{"formula": "AuGaAlSb3", "sg": "Imm2", "xc": "SevenNet-0 (machine-learned potential)", "lowest zone-center optical phonon frequency (negative if imaginary) [cm-1]": 29.61}
{"formula": "willemite-II Si3N4", "case": "under uniaxial strain of +2% in the [001] direction", "xc": "DFT (PBE)", "lowest zone-center optical phonon frequency (negative if imaginary) [cm-1]": 274.8, "ε_∞ (isotropic average)": 4.712, "long-wavelength refractive index n_∞ averaged over polarisation directions": 2.171, "Δn (n_e − n_o)": 0.011, "expt.": "unstrained Si3N4 (amorphous): electronic permittivity 3.8, refractive index 2.05"}
{"formula": "MnFe3Pd4", "sg": "I4/mmm", "xc": "PET-OMat-S (machine-learned potential)", "lowest zone-center optical phonon frequency (negative if imaginary) [cm-1]": 63.55}
{"formula": "Cd2ZnTe3", "sg": "Imm2", "case": "(010) plane strained biaxially by -3%", "xc": "DFT-LDA", "lowest zone-center optical phonon frequency (negative if imaginary) [cm-1]": 34.38}
{"formula": "MoWS4", "sg": "P-6m2", "case": "(0001) plane strained biaxially by -2%", "xc": "optB88-vdW", "lowest zone-center optical phonon frequency (negative if imaginary) [cm-1]": 28.67}
{"formula": "tetragonal SiS2", "xc": "DFT (PBEsol)", "lowest zone-center optical phonon frequency (negative if imaginary) [cm-1]": 114.9}
{"formula": "β-AgBiSe2", "case": "under uniaxial strain of +1.2% in the [11-20] direction", "xc": "DFT (PBEsol)", "lowest zone-center optical phonon frequency (negative if imaginary) [cm-1]": 66.52}
{"formula": "Nb2TaCo3", "sg": "Cm", "xc": "PET-OMat-S (machine-learned potential)", "lowest zone-center optical phonon frequency (negative if imaginary) [cm-1]": 65.22}
{"formula": "SrLaGaO4", "sg": "I4mm", "xc": "DFT (PBEsol)", "lowest zone-center optical phonon frequency (negative if imaginary) [cm-1]": 91.43, "ε_∞ (isotropic average)": 4.495, "long-wavelength refractive index n_∞ averaged over polarisation directions": 2.120, "Δn (n_e − n_o)": 0.049, "expt.": "SrLaGaO4 (tetragonal K2NiF4 type, I4/mmm): electronic permittivity 4.05 (single crystal, along c, 10 K, far-infrared reflectance); SrLaGaO4 (alloy, I4/mmm): refractive index 2.053 (along c, ellipsometry at 488 nm)"}
{"formula": "W3MoS7Se", "sg": "P3m1", "xc": "PBE+D3(BJ)", "lowest zone-center optical phonon frequency (negative if imaginary) [cm-1]": 19.70}
{"formula": "hcp Cd", "case": "(10-10) plane strained biaxially by -1.5%", "xc": "CHGNet 0.3.0 (machine-learned potential)", "lowest zone-center optical phonon frequency (negative if imaginary) [cm-1]": 12.55}
{"formula": "TiZr2O6", "sg": "Immm", "xc": "DFT (PBE)", "lowest zone-center optical phonon frequency (negative if imaginary) [cm-1]": -210.2}